First-principles data

SOGGA11 run on W4VB6 [Cmmm] finished: DOS within ~0.4 eV of EF = 0.406 states/eV per atom
SevenNet-0 (machine-learned potential) run on Ti₄Ru intermetallic [I4/m] finished: heat of formation = -0.35 eV atom⁻¹
DFT (r2SCAN) run on MnTaMoIr intermetallic [F-43m] (remark: doubtful) finished: mean atomic volume = 15.3 Å³ per atom
r²SCAN+D3(BJ)-ATM run on C₂₄H₁₆S₂ [P2₁/c], at a pressure of 2 GPa finished: hole effective mass mh* harmonically averaged over directions = 2.264 m_0
DFT (PBEsol) run on Na₂MnF₆ (sodium manganese fluoride) [C2/m], cell parameters taken from Ag₂MnF₆ finished: bulk modulus B = 27 GPa
rev-vdW-DF2 run on LaIn₂BiTe₄ (lanthanum indium bismuth telluride) [P2/m] (remark: doubtful: it includes the strain energy of another functional's geometry) finished: heat of formation = -0.64 eV atom⁻¹
EAM (force field) run on Co2AgNi [P4/mmm] finished: bulk modulus B = 146 GPa
BEEF-vdW run on Na₃Ba₃As₂Bi [P-62m], at a pressure of 4.5 GPa finished: hole effective mass mh* harmonically averaged over directions = 0.270 m_0
r²SCAN+D3(BJ) run on VPt₂S₆ (vanadium platinum sulfide) [P-3m1] finished: unit-cell parameter a = 3.482 Å, cell length c = 15.71 Å, crystal density = 6.378 g/cm3, average nearest-neighbour interatomic distance = 2.384 Å
HSE06+D3(BJ) run on C₁₇H₂₂O₅S [P1], at a pressure of 3 GPa finished: mean atomic volume = 7.7 Å³ per atom [measured: C17H22O5S (P1) at ambient pressure: volume 9.11 Å³/atom (100 K, diffraction)]
hybrid DFT (HSE06) run on Sr₂TaO₄ (strontium tantalum oxide) [I4/mmm], +3% [100] uniaxial strain finished: DOS within ~0.2 eV of EF = 0.245 states/eV per atom
DFT (r2SCAN) run on ZnCoSr₂O₂S₂ [P3m1] finished: heat of formation = -1.96 eV atom⁻¹